- ordered NbS0.75Se1.25 (P3m1): rVV10 calculated band gap 0.00 eV
- BiAs3S2Te4 (R3m): HISS calculated band gap 0.76 eV
- NaB2NbO6 (R-3): DD-r2SCANH calculated band gap 6.33 eV
- Sb3GaSe2S2Te2 (Cm): HSE06+D3(BJ) calculated band gap 1.05 eV
- Ga2TeS (P-3m1), +4.5% shear strain between [1-100] and [0001]: GW (G0W0@PBEsol) calculated band gap 1.49 eV
- beryllium telluride (F-43m), under uniaxial strain of -0.75% in the [110] direction: WC calculated band gap 2.88 eV; vs measured: unstrained BeTe (zinc blende, F-43m): band gap = 2.8 eV (300 K, indirect, optical reflection)
- InGaAlVAs4 (Pm), under uniaxial strain of +1.6% in the [100] direction: r2SCAN+D3(BJ) calculated band gap 0.35 eV
- In2Al2N3As (Cmm2), external pressure of 1.5 GPa: HSE12 calculated band gap 0.18 eV
- wurtzite indium(III) antimonide, -1.5% equibiaxial strain in (0001): B3PW91 (remark: doubtful: the run may have ended in a false, metastable or unconverged electronic or spin state) calculated band gap 0.00 eV; vs measured: unstrained InSb (F-43m): band gap = 0.16 eV
- GeIBr2 (C2/m): rVV10 calculated band gap 1.57 eV
- Zr3PdAl3Ge2 (P-62m): hybrid DFT (HSE06) calculated band gap 0.00 eV
- ZrTiCl4F2 (I4/mmm): PBEsol+SOC calculated band gap 0.00 eV
- GaAl4As4Bi (I-4m2): GW (G0W0@HSE06) calculated band gap 1.42 eV
- LuSc2InGaN5 (Imm2): hybrid DFT (HSE06) calculated band gap 2.27 eV
- CsK2Br3 (cesium potassium bromide) (Immm): GW (G0W0@HSE06) calculated band gap 7.18 eV
- HfZrRu2Sb2 (hafnium zirconium ruthenium antimonide) (P-4m2), under uniaxial strain of +2.4% in the [110] direction: HSEsol calculated band gap 0.00 eV
- selenium(VI) oxide (Pnna): TPSSh calculated band gap 2.20 eV
- Sc-La compound ScLa2 (I4/mmm): hybrid DFT (HSE06) calculated band gap 0.00 eV
- BaCa2P2 (barium calcium phosphide) (P-3m1): hybrid DFT (HSE06) calculated band gap 2.18 eV
- Na2InNbO4 (sodium indium niobium oxide) (I-42m): r2SCAN+D3(BJ) calculated band gap 3.04 eV
- AlGeTe2 (R-3m): DFT (PBEsol) calculated band gap 0.00 eV
- PtSeBr2 (P21/m), constrained to the PtTeBr2 lattice: hybrid DFT (HSE06) calculated band gap 1.88 eV
- InAl4As2P3 (R3m): DD-r2SCANH calculated band gap 2.21 eV
- ZnN6 (zinc nitride) (C2), -0.8% equibiaxial strain in (001): DSH calculated band gap 6.81 eV
- boron nitride (P-6m2), under uniaxial strain of -1.5% in the [1-100] direction: rev-vdW-DF2 calculated band gap 4.30 eV; vs measured: unstrained BN (P-6m2): optical gap = 6.04 eV (deep-UV cryogenic micro-photoluminescence of the exciton)
- Sc-Hf-Al-Rh compound Sc3Hf2AlRh6 (Immm), -3.6% equibiaxial strain in (010): hybrid DFT (HSE06) calculated band gap 0.00 eV
- VMoS2Se2 (P-6m2): HISS calculated band gap 0.00 eV
- Cu3NbSe3Te (R3m): hybrid DFT (HSE06) calculated band gap 1.94 eV
- BaHgAsH (P4/nmm), -1.5% biaxial (001) strain at constant perpendicular cell length: HSE03 (remark: doubtful: it relaxed to a cell whose proportions differ from the given one's by over 8%) calculated band gap 0.00 eV
- cadmoselite (cadmium(II) selenide), under uniaxial strain of +2% in the [1-100] direction, other dimensions fixed: GW (G0W0@PBEsol) calculated band gap 1.15 eV; vs measured: unstrained CdSe (P63mc): band gap = 1.7 eV (300 K)
- La-Ir-Al compound LaIrAl5 (P4/mmm): LDA (VWN)+SOC calculated band gap 0.00 eV
- CaWO4 (I41/a), +0.75% biaxial strain in the (001) plane: hybrid DFT (HSE06) calculated band gap 5.71 eV